Computed values

In6Te3Se2S in Cm, 2D sheet, thickness 1 layer / PBE+D3(BJ) (remark: doubtful) / ionization energy 5.21 eV
La6GaAs in P4/mmm, Si replacing As (SiAs), 1 of 4 replaced / PBE / unit-cell edge length a 4.915 Å / cell length c 9.787 Å / average distance from the dopant site to its 12 nearest neighbors 3.432 Å / volume change per atom 0.121 %
zinc-blende boron nitride, (110)-oriented surface, thickness t = 10.3 Å / LDA / ionization energy 6.95 eV
MgHg2STe2 in P3m1, Ga replacing Mg (GaMg), 1 of 4 replaced / r²SCAN / unit-cell edge length a 4.497 Å / cell length c 10.81 Å / average nearest-neighbor distance at the doped site 2.281 Å / volume change per atom 0.335 %
Sc6InGaN8 in Immm / LDA / directional harmonic mean hole mass ⟨1/mh*⟩⁻¹ 0.344 mₑ / GH 144.2 GPa / aggregate Young's modulus Y (VRH) 355.6 GPa / maximum zone-centre phonon frequency ω_max of the modelled cell 670.0 cm^-1 / E_mix (ref. Sc3InN4 and Sc3GaN4, both Cmmm) 7.589 meV/atom
ordered HfS0.4Se1.6 in P3m1 / PBE+D3(BJ) / unit-cell edge length a 3.700 Å / cell length c 30.09 Å
TaVN2 in P-6m2 / PBE (remark: without LO-TO splitting) / highest optical phonon frequency at Γ 628 cm^-1
Co2CuAl in C2/c, (001)-oriented surface, thickness t = 8.3 Å / r²SCAN / calculated Eg 0.00 eV
hcp aluminum in P63/mmc, neutral H interstitial (H_i), relative to the pure elements, supercell of 36 atoms / MACE-MPA-0 (machine-learned potential) / defect formation enthalpy ΔHf 0.60 eV
SnGeSeTe in R3m / PBE (remark: doubtful: the gap is so narrow that the bands may be inverted) / directional harmonic mean hole mass ⟨1/mh*⟩⁻¹ 0.179 mₑ
RhCo3 in P-6m2 / revPBE / average DOS within approximately ±0.4 eV of the Fermi level 1.084 states/eV per atom / near-EF spin polarization -38.34 % / largest atomic spin magnetic moment 1.860 μ_B
W4S3Se4Te in P3m1, Bi substituting for Se (site 3 of 4), 1 in 12 / r²SCAN+D3(BJ) / total magnetization of the cell 1 μ_B / largest atomic spin magnetic moment 0.176 μ_B
W2TeSSe2 in Pm / r²SCAN (remark: doubtful: it includes the strain energy of another functional's geometry) / E_mix (ref. WSSe and WTeSe, both Pm) 14.56 meV/atom
Hg2ZnTe3 in Imm2, (010)-oriented surface, thickness t = 13.8 Å / r²SCAN+rVV10 / electron affinity (EA) 4.29 eV
HfZrS2Se2 in Cm, 2D sheet, thickness 1 layer / optB88-vdW / energy of cleavage 0.37 J/m2
Y2FeCo3B4 in C222 / PBEsol / formation energy -0.60 eV/atom
orthorhombic GeS in Pnma, sheet, 2 layers / rev-vdW-DF2 / calculated Eg 1.43 eV; vs lab value: GeS (Pnma): band gap 1.6 eV (nanostructure, 60 layers, absorption edge)
Cu3Sn in P63/mmc, (0001)-oriented surface, thickness t = 8.5 Å / LDA (remark: doubtful: it includes the strain energy of another functional's geometry) / surface energy γ 1.28 J/m2
In4Al2P5Sb in Pm / PBEsol / unit-cell edge length a 7.175 Å / b-axis lattice constant 4.125 Å / cell length c 10.10 Å / theoretical density 4.388 g cm⁻³ / ⟨dNN⟩ 2.468 Å / average nearest-neighbor distance around Sb (CN = 4) 2.707 Å
PbF4 in I4/mmm, sheet, 2 layers / HSE06@PBE / calculated lowest direct band-gap energy E_dir 4.705 eV
MgNiF4 in Cmmm, (100)-oriented surface, thickness t = 6.6 Å / PBEsol / largest atomic spin magnetic moment 1.720 μ_B
Cs2AgYF6 in Fm-3m, neutral Y vacancy, 40-atom cell / LDA (remark: doubtful: the moment doesn't fit the electron count, so bands are partly filled on this k-mesh) / calculated largest gap near EF 3.502 eV / calculated HOMO-LUMO gap 0.000 eV
LiYCu4 in F-43m, Cd replacing Cu (CdCu), 1 of 16 replaced / PBEsol / unit-cell edge length a 7.122 Å / average distance from the dopant site to its 6 nearest neighbors 2.604 Å / volume change per atom 3.138 %
Na3HF2 in C2/m / PBE / minimum atomic pair distance r_min 2.343 Å